Computed values

CdZn3S4 in P-43m, no. 215, neutral Zn on the Cd site, 32-atom supercell | PBE0@PBE | calculated largest eigenvalue gap in the neighborhood of the Fermi level 3.480 eV | calculated electronic gap between occupied and empty levels 3.480 eV [observed: Cd0.25Zn0.75S (alloy, P63mc): band gap 3.2 eV (film, optical absorption)]
CsKAgScCl6 in F-43m, no. 216 | HSE06 | calculated largest eigenvalue gap in the neighborhood of the Fermi level 5.093 eV | calculated electronic gap between occupied and empty levels 5.093 eV
Mg2CdZnO4 in P4mm, no. 99 | PBE | calculated largest eigenvalue gap in the neighborhood of the Fermi level 0.447 eV | calculated electronic gap between occupied and empty levels 0.447 eV
ZrSi5C6 in R3, no. 146 | revPBE | calculated largest eigenvalue gap in the neighborhood of the Fermi level 1.170 eV | calculated electronic gap between occupied and empty levels 1.170 eV
hafnium oxide in P42/nmc, no. 137 | HSE06@PBE | calculated largest eigenvalue gap in the neighborhood of the Fermi level 6.442 eV | calculated electronic gap between occupied and empty levels 6.442 eV [observed: HfO2 (phase not stated): band gap 5.6 eV (approximate, gate dielectric)]
SnSi3O8 in Cmmm, neutral O interstitial, 24-atom cell | PBE0@PBE | calculated largest eigenvalue gap in the neighborhood of the Fermi level 6.398 eV | calculated electronic gap between occupied and empty levels 6.398 eV
Ge3Si3N8 in Pm, C substituting for N (site 1 of 8), 1 in 16 | PBE | calculated largest eigenvalue gap in the neighborhood of the Fermi level 1.252 eV
BaSr2Ti3O9 in P-3m1, no. 164 | PBE0 | calculated largest eigenvalue gap in the neighborhood of the Fermi level 4.071 eV | calculated electronic gap between occupied and empty levels 4.071 eV
Cd2HgS3 in Cm | PBEsol+D3 | calculated largest eigenvalue gap in the neighborhood of the Fermi level 0.497 eV | calculated electronic gap between occupied and empty levels 0.497 eV
Cd5Se2Te3 in Cm, no. 8, neutral Te-site vacancy (site 2 of 3), 30-atom supercell | HSE06@PBE | calculated largest eigenvalue gap in the neighborhood of the Fermi level 1.525 eV | calculated electronic gap between occupied and empty levels 1.525 eV [observed: undoped CdSe0.4Te0.6 (alloy): band gap 1.32 eV (minimum of gap versus composition)]
Cd4Hg2S3Se3 in P3m1, no. 156, neutral Se on the S site (next to 1 Cd and 3 Hg), 36-atom supercell | r2SCAN | calculated largest eigenvalue gap in the neighborhood of the Fermi level 0.410 eV | calculated electronic gap between occupied and empty levels 0.410 eV
Sc3Ga2AlN6 in Cm, no. 8, C on the N site (site 4 of 6), 1 out of 18 | PBE | calculated largest eigenvalue gap in the neighborhood of the Fermi level 1.563 eV | calculated electronic gap between occupied and empty levels 0.140 eV